Simulation summary

At the hybrid DFT (HSE06) level, ordered Mg0.25Hg0.25Cd0.5Se (I-42m) shows a calculated least direct gap of 1.61 eV.

At the DFT (r2SCAN) level, a (111)-oriented surface of Sc4Zr3O12 (scandium zirconate) (P-1) shows an ionization potential of 6.73 eV.

At the r²SCAN+rVV10 level, BaSr2CaSnSeS4 (P1) shows a calculated least direct gap of 1.74 eV.

According to DFT (r2SCAN), Na2PtIn (F-43m) has a width of the hyperbolic range of photon energy of 0.00 eV, a chroma C* of 19, a lightness L* of 84, a redness a* of 5, a yellowness b* of 18 and a least plasma energy over polarisations of 5.86 eV.

According to DFT (PBEsol), Th4Ru7As6 (Im-3m) has a shear modulus of 87 GPa and a Young's modulus of 226 GPa.

At the DFT (r2SCAN) level, NaSr3Si4 (Pmm2) shows an energy of formation of -0.43 eV per atom.

At the Meep, on r²SCAN+rVV10 level, IrPdIn2 (Fm-3m) shows a contrast of the mask's dense lines of 97.1 % and a mask's difference in best focus between two pitches of 5.6 nm.

According to DFT (r2SCAN), SiC (carborundum) (P4_2/mnm) has a density of 3.09 g/cm³, an energy above competing phases of 84 meV/atom and a cohesive energy of 6.36 eV/atom. In the lab, SiC (hexagonal or cubic) shows a density of 3.217 g/cm³. In the lab, SiC (zincblende, F-43m) shows a cohesive energy of 6.15 eV per atom.

According to DFT (r2SCAN), tetragonal spinel zinc orthogermanate has a bulk modulus of 187 GPa. In the lab, Zn2GeO4 (R-3) shows a bulk modulus of 117.8 GPa (powder, 295 K, synchrotron X-ray diffraction in a diamond anvil cell).

At the hybrid DFT (HSE06) level, Mg2AsI6F (P-1) shows a volume of 37.7 Å³ per atom.

At the r²SCANh level, MgGa(CN2)2(OH) (P1) shows a static permittivity of 9.7.

According to DFT (PBEsol), ThPt4Si (P6/mmm) has a volume of 17.6 Å³ per atom.

According to time-dependent r²SCAN, W5B4C3 (R3m) has a main peak of electron energy loss by TDDFT of 27.3 eV.

At the Boltzmann equation in PET-OMat, on a structure that the potential relaxed and DFT didn't level, Mg2Ni3O6 (C2) (temperature: 300) shows a mean width of the phonons, as a share of their frequency, at 300 K by the Boltzmann equation in a learned potential of 2.39 %, a share of the lattice thermal conductivity that is tunnelling between modes at 300 K by the Boltzmann equation in a learned potential of 16.44 %, a share of the heat-carrying phonons' scattering that is by four-phonon collisions at 300 K by the Boltzmann equation in a learned potential of 3.8 % and a free path beyond which half of the heat is carried at 300 K by the Boltzmann equation in a learned potential of 16.2 nm.

According to DFT (r2SCAN), Mg30CdZnO32 (P4/mmm) has a lattice thermal conductivity in its best direction at 300 K by the Boltzmann equation in r2SCAN of 21.59 W/(m K).

At the r²SCAN+rVV10 level, the (312) surface of Ta2Re4B3 (Ima2) shows a surface energy of 3.27 J/m².

At the DFT (r2SCAN) level, HgGa4P4Se (R3m) shows a volume of 21.7 Å³ per atom.

According to r²SCAN+U, NiO2 (nickel(IV) oxide) (Pa-3) has an energy of formation of -0.81 eV per atom.

At the DFT (r2SCAN) level, OsBe(11-21) surface (P-6m2) shows a surface energy of 2.36 J/m².

At the r²SCAN+U, with independent particles level, CdV2O6 (Pbcn) (gap: own, wavelength: 248, period: 100, width: 30, height: 150) shows a film's refractive index n at 248 nm of 2.06 and a film's extinction coefficient k at 248 nm of 1.30.

At the DFT (r2SCAN) level, YNiAl2(130) surface (Cmcm) (without spin polarization) shows a surface energy of 1.58 J/m².

According to r²SCAN, at 300 K with vibrations, Ni3Sb (Pmmn) has a volume at 300 K with vibrations by r2SCAN of 12.71 Å³ per atom. When it is measured, the volume is 13.02 Å³/atom (diffraction).

According to the bands' velocities (r²SCAN, with PBEsol's spin-orbit correction), Sc2SbTe (Pmma) (spin-orbit: if heavy) has a plasma energy in r2SCAN, with any correction for spin-orbit coupling of 3.10 eV.

At the r²SCAN+rVV10 level, KBaCu2Sb2 (P-3m1) shows a calculated band gap of 0.00 eV.